rhombohedral AlGaO3 (No. 161) by HSEsol -> calculated band gap 6.05 eV [experiment: AlGaO3 (alloy, R-3c): band gap = 6.45 eV (film, XPS energy-loss onset)]
CsIrS2 (R3m) by r2SCAN+rVV10 -> formation energy -0.89 eV per atom
orthorhombic Cd2Cu4GeS8Si (No. 38) by HSE12s -> calculated band gap 2.16 eV
C8H4N2S2 (P21/c) by GW (G0W0 from r2SCAN) -> calculated band gap 5.09 eV
hexagonal Cu2GaInO4 (No. 187) by AM05 -> volume 12.4 Å³ per atom
monoclinic Br5IMg2Mn (No. 8), ferromagnetic configuration by PBEsol+SOC -> largest spin moment on one atom 4.388 μB, largest orbital moment on one atom, in size 0.013 μB
rhombohedral GeLi2Lu2Pd2Si (No. 160) by GGA-PBEsol (remark: doubtful) -> hole mass (harmonic mean over directions) 0.242 m_e
trigonal CGd2N2O2 (No. 164) by r2SCAN0 -> calculated band gap 5.84 eV
tetragonal AgAuH6Rb2 (No. 139) by GGA-PBEsol -> formation energy -0.15 eV per atom
orthorhombic Cr5Sn (No. 65) by r²SCAN -> density 8.259 g/cm³, mean distance to the nearest neighbour 2.471 Å, lattice constant a 4.090 Å, lattice constant b 9.019 Å, lattice constant c 4.128 Å, mean distance from the Sn site to its 14 nearest neighbours 2.738 Å
Ta3Ti4 (I4/mmm) by GGA-PBEsol -> volume 16.9 Å³ per atom
orthorhombic AlCu2Ga5Gd2 (No. 38) by r²SCAN -> volume 17.9 Å³ per atom